{"compound": "TaSnPtS₆", "space_group": "P3m1", "system": "[1-100] axis strained uniaxially by -1%", "method": "rev-vdW-DF2", "lattice parameter a [Å]": 3.513, "c [Å]": 17.00, "mass per unit volume [g/cm^3]": 6.242, "mean NN distance [Å]": 2.479, "min. Pt–1NN distance [Å]": 2.387, "distance from platinum to the furthest atom in its first coordination sphere [Å]": 2.394}
{"compound": "Ti₅Cr₂N₇", "space_group": "C2/m", "system": "ordering with C2/m symmetry, 38% of pairs unlike", "method": "DFT-PBEsol", "lattice parameter a [Å]": 9.664, "length of lattice vector b [Å]": 2.963, "c [Å]": 8.851, "mass per unit volume [g/cm^3]": 5.811, "mean NN distance [Å]": 2.052, "conventional-cell β [deg]": 95.56}
{"compound": "Ga₄PBi₂Sb", "space_group": "I-42m", "system": "P = 0.5 GPa", "method": "DFT-PBEsol", "lattice parameter a [Å]": 6.012, "c [Å]": 12.08, "mass per unit volume [g/cm^3]": 6.464, "mean NN distance [Å]": 2.502, "min. Bi–1NN distance [Å]": 2.689, "distance from bismuth to the furthest atom in its first coordination sphere [Å]": 2.689}
{"compound": "wurtzite GaAs", "space_group": "P63mc", "method": "DFT-PBE", "lattice parameter a [Å]": 4.053, "c [Å]": 6.681, "mass per unit volume [g/cm^3]": 5.054, "mean NN distance [Å]": 2.487, "experimental value": "a = 3.989, c = 6.564 Å (powder); GaAs (phase not stated): density = 5317 kg/m³ (4 K)"}
{"compound": "Hf4Ni3As6P2", "space_group": "P-4m2", "method": "DFT-PBE", "lattice parameter a [Å]": 3.748, "c [Å]": 17.56}
{"compound": "SnSi₆C₇", "space_group": "R3m", "system": "[0001] axis strained uniaxially by +1.2%", "method": "DFT-PBEsol", "lattice parameter a [Å]": 3.145, "c [Å]": 54.94, "mass per unit volume [g/cm^3]": 3.931, "mean NN distance [Å]": 1.909, "min. Si–1NN distance [Å]": 1.855, "distance from silicon to the furthest atom in its first coordination sphere [Å]": 1.924}
{"compound": "NbWMo₂", "space_group": "Pm", "system": "+2% (001) biaxial strain", "method": "DFT-PBEsol", "lattice parameter a [Å]": 5.586, "length of lattice vector b [Å]": 4.570, "c [Å]": 5.405, "mass per unit volume [g/cm^3]": 11.98, "mean NN distance [Å]": 2.693, "min. Mo–1NN distance [Å]": 2.692}
{"compound": "Dy₆Mn₇Al₁₆", "space_group": "I4/mmm", "method": "DFT-PBE", "lattice parameter a [Å]": 8.896, "c [Å]": 12.93}
{"compound": "MgLaScO₄", "space_group": "I4mm", "system": "P = 8 GPa", "method": "DFT-PBEsol", "lattice parameter a [Å]": 3.732, "c [Å]": 11.57, "mass per unit volume [g/cm^3]": 5.610, "mean NN distance [Å]": 1.958, "min. Sc–1NN distance [Å]": 2.019, "distance from scandium to the furthest atom in its first coordination sphere [Å]": 2.019}
{"compound": "CoNi₃Si₄", "space_group": "Pm", "method": "DFT-PBEsol", "lattice parameter a [Å]": 5.140, "length of lattice vector b [Å]": 3.240, "c [Å]": 5.625, "mass per unit volume [g/cm^3]": 6.157, "mean NN distance [Å]": 2.256, "conventional-cell β [deg]": 90.15}
{"compound": "PbPtF₆", "space_group": "R-3m", "method": "DFT-PBEsol", "lattice parameter a [Å]": 7.288, "c [Å]": 7.058, "mass per unit volume [g/cm^3]": 7.922, "mean NN distance [Å]": 2.042, "experimental value": "a = 7.23, c = 7.07 Å (BaGeF6 type, powder), density = 7.98 g/cm³ (BaGeF6 type, powder)"}
{"compound": "delta-MoN", "space_group": "P63mc", "method": "DFT-PBEsol", "lattice parameter a [Å]": 5.678, "c [Å]": 5.628, "mass per unit volume [g/cm^3]": 9.296, "mean NN distance [Å]": 2.133, "min. N–1NN distance [Å]": 2.120, "distance from nitrogen to the furthest atom in its first coordination sphere [Å]": 2.201, "experimental value": "a = 5.725, c = 5.608 Å (hexagonal, superstructure cell with doubled axes); MoN (hexagonal): density = 9.2 g/cm³ (298 K)"}
{"compound": "PdSeS", "space_group": "Pca2₁", "system": "-0.8% (001) biaxial strain", "method": "rev-vdW-DF2", "lattice parameter a [Å]": 5.726, "length of lattice vector b [Å]": 5.631, "c [Å]": 7.592, "mass per unit volume [g/cm^3]": 5.901, "mean NN distance [Å]": 2.297, "min. Se–1NN distance [Å]": 2.274}
{"compound": "Mg2Zn3O5", "space_group": "I-4m2", "system": "+0.75% uniaxial strain along [001]", "method": "DFT-PBEsol", "lattice parameter a [Å]": 3.227, "c [Å]": 22.82, "mass per unit volume [g/cm^3]": 4.540, "mean NN distance [Å]": 1.973, "min. Zn–1NN distance [Å]": 1.976, "distance from zinc to the furthest atom in its first coordination sphere [Å]": 1.980}
{"compound": "Sr₃HfTiO₇", "space_group": "I4mm", "method": "DFT (r2SCAN)", "lattice parameter a [Å]": 4.018, "c [Å]": 20.58, "mass per unit volume [g/cm^3]": 6.010, "mean NN distance [Å]": 2.133, "min. Sr–1NN distance [Å]": 2.442, "distance from strontium to the furthest atom in its first coordination sphere [Å]": 2.899}
{"compound": "LaIrSi₃", "space_group": "I4mm", "method": "DFT (r2SCAN)", "lattice parameter a [Å]": 4.287, "c [Å]": 9.872, "mass per unit volume [g/cm^3]": 7.603, "mean NN distance [Å]": 2.541, "min. Ir–1NN distance [Å]": 2.386, "distance from iridium to the furthest atom in its first coordination sphere [Å]": 2.392, "experimental value": "a = 4.278, c = 9.83 Å (diffraction)"}